With hybrid DFT (HSE06), we obtain for ordered Ga₀.₅Al₀.₅N [P-4m2] a calculated band-gap energy of 4.1 eV.
Calculations on Ni₂GeO₄ [Fd-3m] (+2% biaxial strain in the (001) plane, other dimensions held) with PBEsol0 yield a calculated band-gap energy of 4.3 eV.
Calculations on MoIrGe [Imma] with BEEF-vdW yield a calculated band-gap energy of 0.0 eV.
Calculations on Hf₄Ge₄SeS₃ [I4mm] with MVS yield a calculated band-gap energy of 0.0 eV.
With HISS+SOC, we obtain for NaBiOTe [P4/nmm] a calculated band-gap energy of 0.7 eV.
Calculations on IrPt₅Ni₃ [P31m] with hybrid DFT (HSE06) yield a calculated band-gap energy of 0.0 eV.
With AM05, we obtain for TiTaNbAl₅ [P4/mmm] a calculated band-gap energy of 0.0 eV.
With DSH, we obtain for Sr2TlInBr2Cl4 [P1] a calculated band-gap energy of 5.6 eV.
In experiments on BiNbO4 (Pnna), the optical gap is 3.08 eV (at an unstated temperature, by diffuse reflectance, on a polycrystal). Calculations on BiNbO₄ [Cmc2₁] with HISS yield a calculated band-gap energy of 4.3 eV.
With DFT-LDA, we obtain for ordered CdS₀.₅Te₀.₅ [Pmn2₁] (at 2 GPa) a calculated band-gap energy of 0.4 eV.
Calculations on YIr2GeP [I4mm] with HSE12s yield a calculated band-gap energy of 0.0 eV.
Calculations on Sn₂ZrS₃Te₃ [P3m1] with r2SCAN+rVV10 yield a calculated band-gap energy of 0.0 eV.
With hybrid DFT (HSE06), we obtain for Nb10ReNi [I4/mmm] a calculated band-gap energy of 0.0 eV.
With DFT (r2SCAN), we obtain for IrAl₅ [Pmmm] a calculated band-gap energy of 0.0 eV.
Calculations on Sn₃PbSi [R3m] (on the lattice of Sn3GeSi) with DFT-LDA yield a calculated band-gap energy of 0.0 eV.
With TPSSh, we obtain for YNiSb [F-43m] a calculated band-gap energy of 0.5 eV.
With hybrid DFT (HSE06), we obtain for YNi₃Cu₂ [P6/mmm] (+1.5% biaxial strain in the (0001) plane) a calculated band-gap energy of 0.0 eV.
With HSE12s, we obtain for TiSiC2 [P-4m2] (+1% uniaxial strain along [001]) a calculated band-gap energy of 1.0 eV.
Calculations on CdInPSe [R3m] (-4.5% uniaxial strain along [0001]) with DFT (PBEsol) yield a calculated band-gap energy of 0.3 eV.
With r2SCAN+rVV10, we obtain for Hf₄SSe₅Te₂ [Pm] (remark: doubtful: the gap is so narrow that the bands may be crossed or inverted) a calculated band-gap energy of 0.1 eV.
Calculations on GaAlPN [P3m1] with DFT (r2SCAN) yield a calculated band-gap energy of 0.0 eV.
Calculations on Ti₆Al₂C [P4/mmm] with DFT (r2SCAN) yield a calculated band-gap energy of 0.0 eV.
Calculations on HgCaC₄N₄S₄ [I-4] with hybrid DFT (HSE06) yield a calculated band-gap energy of 3.4 eV.
Calculations on Mo₂Si₂C [P6₃/mmc] (on the lattice of Mo2Ga2C) with hybrid DFT (HSE06) yield a calculated band-gap energy of 0.0 eV.
With hybrid DFT (HSE06), we obtain for Ta₃NbW₂Mo₂ [Pmm2] a calculated band-gap energy of 0.0 eV.
With HSE12s, we obtain for EuB₂ [I4/mmm] (on the lattice of EuC2) a calculated band-gap energy of 0.0 eV.
With GW (G0W0 from r2SCAN), we obtain for InNbO4 [P2/c] a calculated band-gap energy of 4.8 eV.
Calculations on InGa₃SbAs₃ [Amm2] (at 2 GPa) with hybrid DFT (HSE06) yield a calculated band-gap energy of 0.9 eV.
Calculations on TiZr₂N₃ [P6₃/mmc] with hybrid DFT (HSE06) yield a calculated band-gap energy of 0.0 eV.
With evGW0@PBEsol, we obtain for Ca2PbBr6 [C2/m] a calculated band-gap energy of 5.0 eV.
With DFT-LDA, we obtain for MgC₂ [C2/m] a calculated band-gap energy of 2.0 eV.
Experiment gives SiC (P63mc) a band gap of 3.2 eV (2H). With hybrid DFT (HSE06), we obtain for 2H-SiC [P63mc] a calculated band-gap energy of 3.2 eV.